First-principles data

- WSSe, neutral S-on-W antisite in a sheet, 36-atom cell: DFT-PBEsol (remark: doubtful) CBM depth below vacuum 4.34 eV
- ordered Mg0.5Zn0.5Se in R3m, (11-20) surface plane, 6.1 Å thin film: DFT-PBEsol CBM depth below vacuum 3.55 eV
- 1T-stannic selenide, 2D form, 2-layer-thick film: PBE+D3(BJ) CBM depth below vacuum 5.28 eV [observed: SnSe2 (P-3m1): electron affinity 5.18 eV (n-type)]
- beta-gallia, (1 0 0) surface plane, 11.9 Å thin film: DFT-PBE CBM depth below vacuum 4.96 eV [observed: electron affinity 4 eV (single crystal, (100) face, photoemission spectroscopy)]
- ordered GaSe0.5S0.5 in P3m1, 2D form, 1-layer slab: revPBE+D3 (remark: doubtful) CBM depth below vacuum 3.57 eV
- ordered Cd0.5Hg0.5Te, (11-20)-oriented film, thickness ≈ 9 Å, indexed as {110} in the underlying cubic cell, Se substituted for the outermost Te: DFT-PBEsol CBM depth below vacuum 4.63 eV
- wurtzite cadmium(II) telluride, (10-10) surface plane, 12.1 Å thin film: DFT-PBE CBM depth below vacuum 4.09 eV [observed: CdTe (F-43m): electron affinity 4.5 eV (300 K)]
- I-copper tungsten sulfide, 2D form, 4-layer-thick film: r²SCAN+rVV10 CBM depth below vacuum 4.21 eV
- SnTiSr2O6 in I4/m, (1 0 0) surface plane, 8.4 Å thin film: DFT (r2SCAN) CBM depth below vacuum 3.53 eV
- PtHfSSe3 in Pm, 2D form, 2-layer-thick film: r²SCAN+rVV10 (remark: doubtful) CBM depth below vacuum 4.87 eV
- ordered In0.5Al0.5N, (010)-oriented film, thickness: approx. 12 Å, indexing: ordered cell, substitution: Y for outermost In: DFT (r2SCAN) CBM depth below vacuum 1.87 eV
- SnTiS4 in Imma, (1 1 0) surface plane, 7.6 Å thin film: PBE+rVV10L CBM depth below vacuum 5.59 eV
- In2Sc2YN5 in Imm2, (0 1 0) surface plane, 9.2 Å thin film: DFT-PBE CBM depth below vacuum 2.69 eV
- ordered W0.5Mo0.5Se2 in Pm, 2D form, 1-layer slab: PBE+D3(BJ) CBM depth below vacuum 3.66 eV
- ordered CuIn0.5Al0.5O2 in P-3m1, (11-20) surface plane, 7.7 Å thin film: PBE+D3 CBM depth below vacuum 4.19 eV
- bismuth selenide iodide in Pnma, (0 1 0) surface plane, 6.3 Å thin film: DFT-PBEsol CBM depth below vacuum 4.19 eV [observed: BiSeI (Pnma): electron affinity 4.1 eV (film, UPS ionisation energy minus the measured optical gap)]
- ordered Ga0.5Al0.5As, (11-20)-oriented film, t_film ≈ 8 Å, surface ∥ parent {110}_cubic: DFT (LDA) CBM depth below vacuum 4.38 eV
- ordered GeS0.25Se0.75, 2D form: DFT-PBEsol CBM depth below vacuum 3.39 eV
- monoclinic hafnium dioxide in P21/c, (0 0 1) surface plane, 5.2 Å thin film: DFT (LDA) (remark: doubtful: the cells may differ in a second way, such as a distortion that only some of them made, so their differences needn't come from the stated change) CBM depth below vacuum 3.33 eV [observed: HfO2 (phase not stated): electron affinity 2.5 eV]
- Sb4SSe2Te3, sheet: HSE06@PBE (remark: doubtful) CBM depth below vacuum 3.92 eV
- Ge3H, 2D form, outermost H replaced by Br: WC CBM depth below vacuum 5.16 eV
- AlSc5N6 in P31m, (10-10) surface plane, 5.4 Å thin film: DFT (r2SCAN) CBM depth below vacuum 1.88 eV
- ZnSrBaAs2 in P3m1, (11-20) surface plane, 8.7 Å thin film: DFT-PBEsol CBM depth below vacuum 2.86 eV
- SbPbAsO6 in P312, (11-20) surface plane, 5.2 Å thin film: DFT-PBE CBM depth below vacuum 4.00 eV